Computed values

Ge2Sn in I41/amd; PET-OMAD-S (machine-learned potential); bulk modulus K 53 GPa
InAlN2 in R3m, -1.5% biaxial strain in the (0001) plane; DFT (PBEsol); bulk modulus K 176 GPa
YGaN2 in P-4m2; PET-MAD-S 1.6 (machine-learned potential); bulk modulus K 140 GPa
Ca3MgS4 (calcium magnesium sulfide) in Pm-3m; PET-OMAD-S (machine-learned potential); bulk modulus K 61 GPa
CdZn2Se2Te in P3m1; Stillinger-Weber (force field); bulk modulus K 63 GPa
rock-salt yttrium monoarsenide; DFT (PBE); bulk modulus K 77 GPa
TlBiSe2 in R-3m; PET-OMAD-S (machine-learned potential); bulk modulus K 39 GPa; vs experimental value: bulk modulus = 35.1 GPa (powder, equation of state under pressure)
ordered Zn0.75Cd0.25S in P-43m; PET-OMAD-S (machine-learned potential); bulk modulus K 71 GPa
AlB2As3 in I-4m2; PW91; bulk modulus K 101 GPa
rock-salt thallium monochloride in Fm-3m; PET-OMAD-S (machine-learned potential); bulk modulus K 23 GPa; vs experimental value: TlCl (cubic, Pm-3m): bulk modulus = 23.6 GPa (single crystal, 293 K, from single-crystal elastic constants)
InSb (indium monoantimonide); DFT (PBEsol); bulk modulus K 43 GPa; vs experimental value: bulk modulus = 47 GPa (zincblende)
intermetallic RuPd3 in Pm-3m; DFT (PBE); bulk modulus K 201 GPa
cubic strontium difluoride, at 6 gigapascals; PET-OMAD-S (machine-learned potential); bulk modulus K 98 GPa; vs experimental value: SrF2 (fluorite, Fm-3m) at ambient pressure: bulk modulus = 69.87 GPa (single crystal, from stiffness constants)
pyrite ferrous disulfide in Pa-3; DFT (PBEsol); bulk modulus K 183 GPa; vs experimental value: bulk modulus = 143 GPa (pyrite, 298 K, DAC XRD compression)
ScIn3N4 in Pm-3m; PET-OMAD-S (machine-learned potential); bulk modulus K 183 GPa
zinc-blende boron nitride; SevenNet-0 (machine-learned potential); bulk modulus K 374 GPa; vs experimental value: bulk modulus = 381 GPa (zincblende, single crystal, Brillouin scattering)
hexagonal close-packed rhenium; PET-OMAD-S (machine-learned potential); bulk modulus K 331 GPa; vs experimental value: bulk modulus = 368 GPa
NaBiSe2 (sodium bismuth selenide) in R-3m; DFT (PBEsol); bulk modulus K 38 GPa
TiW2Al in P4/mmm; PET-OMAD-S (machine-learned potential); bulk modulus K 182 GPa
InGaPAs in R3m; DFT (PBEsol); bulk modulus K 67 GPa
Ta3Mo in Fm-3m; PET-OMAD-S (machine-learned potential); bulk modulus K 194 GPa
K2NaScF6 (potassium sodium scandium fluoride) in Fm-3m, constrained to the K2NaAlF6 lattice; DFT (PBEsol); bulk modulus K 83 GPa
Li in Im-3m; DFT (PBEsol); bulk modulus K 14 GPa; vs experimental value: bulk modulus = 12.1 GPa
ordered Ga0.5Al0.5P in P-4m2; PET-OMAD-S (machine-learned potential); bulk modulus K 80 GPa
fluorite-type mercury difluoride; DFT (PBEsol); bulk modulus K 102 GPa; vs experimental value: bulk modulus = 94.4 GPa (powder, high-pressure X-ray diffraction)
ordered Sn0.25Si0.75 in P-4m2; PET-OMAD-S (machine-learned potential); bulk modulus K 71 GPa
PtTe2 (platinum ditelluride) in P-3m1; DFT (PBEsol); bulk modulus K 68 GPa
AlB2-type scandium diboride; DFT (PBEsol); bulk modulus K 201 GPa; vs experimental value: bulk modulus = 196 GPa (powder, high-pressure X-ray diffraction)
fcc technetium; PET-OMAD-S (machine-learned potential); bulk modulus K 266 GPa; vs experimental value: Tc (hcp, P63/mmc): bulk modulus = 281 GPa (polycrystal, 298 K)
ZnSiN2 (zinc silicon nitride) in P3m1, (0001) biaxial strain, ε = -1%; DFT (PBEsol); bulk modulus K 197 GPa
ordered In0.5Ga0.5P in P3m1, +3.6% uniaxial deformation along [0001]; DFT (PBEsol); bulk modulus K 65 GPa
BaCd2As2 in C2/m; PET-OMAD-S (machine-learned potential); bulk modulus K 47 GPa